Simulation summary

crystal; space group; system; theory; remark; result; measured
(010) monoclinic FeSbSe surface; P21/c; 9.0 Å film; DFT (r2SCAN); -; work function Φ 4.7 eV; -
(10-11) rhombohedral Fe3Ga2 surface; R-3m; 16.7 Å film; DFT-PBEsol; -; "density of electronic states g(E) within roughly 0.2 eV on either side of the Fermi level 0.757 states/eV per atom; spin polarization around the Fermi energy -38.72 %; largest atomic spin magnetic moment 2.308 Bohr magnetons"; -
tetragonal Sr2TeS; P4/mmm; -; PBEsol+D3(BJ); -; mixing energy relative to SrTe and SrS in the Fm-3m structure 104.3 meV/atom; -
(001) cubic RhSbS surface; P213; 6.0 Å film; hybrid DFT (HSE06); -; surface energy 1.0 J/m^2; -
BaGa3Al; -; slab cut parallel to the (100) plane, about 11 Å thick, with Sn for the outermost Al; DFT-PBEsol; -; "average distance from each atom to its closest neighbor 2.786 Å; thickness between the outermost atoms 9.486 Å; nearest-neighbour distance from a substitution site to the rest of the slab 2.731 Å"; -
Pt7Ag2; P-31m; (0001) surface, 13.8 Å film; SCAN+rVV10; doubtful: it includes the strain energy of another functional's geometry; surface energy 1.7 J/m^2; -
(11-20) hexagonal MoRuGe surface; P-6m2; 6.3 Å film; rev-vdW-DF2; -; density of electronic states g(E) within roughly 0.2 eV on either side of the Fermi level 0.832 states/eV per atom; -
trigonal YZrIr; P31m; neutral interstitial iridium, 27-atom cell, from the pure elements; PET-OMAD-S (machine-learned potential); -; formation enthalpy 1.1 eV; -
Au3AgSn3; R-3; -; HSEsol; -; computed electronic band gap 0.0 eV; -
(10-10) hexagonal Hf2Mn3Ga surface; P63/mmc; 12.7 Å film; HSEsol; -; work function Φ 4.2 eV; -
WSeTe; -; sheet; HISS; -; work function Φ 4.8 eV; -
orthorhombic indium orthotantalate (InTaO4); Cmmm; -; DFT (r2SCAN); -; volume per atom 12 Å³/atom; InTaO4 (P2/c): volume = 11.98 Å³/atom (diffraction)
tetragonal Ta5Mo3; P4/mmm; neutral molybdenum vacancy (site 1 of 2), 32-atom cell; DFT-PBEsol; -; density of electronic states g(E) within roughly 0.4 eV on either side of the Fermi level 0.845 states/eV per atom; -
tetragonal Mg2BiO4; I41/amd; neutral bismuth vacancy, 28-atom cell; EV93; -; density of electronic states g(E) within roughly 0.4 eV on either side of the Fermi level 0.319 states/eV per atom; -
ZrTiNbN3; I4mm; (110) surface, 4.4 Å film; DFT (r2SCAN); -; density of electronic states g(E) within roughly 0.2 eV on either side of the Fermi level 0.533 states/eV per atom; -
monoclinic strontium mononitride (SrN); C2/m; (001) surface plane, 19.9 Å film; hybrid DFT (HSE06); -; work function Φ 1.6 eV; -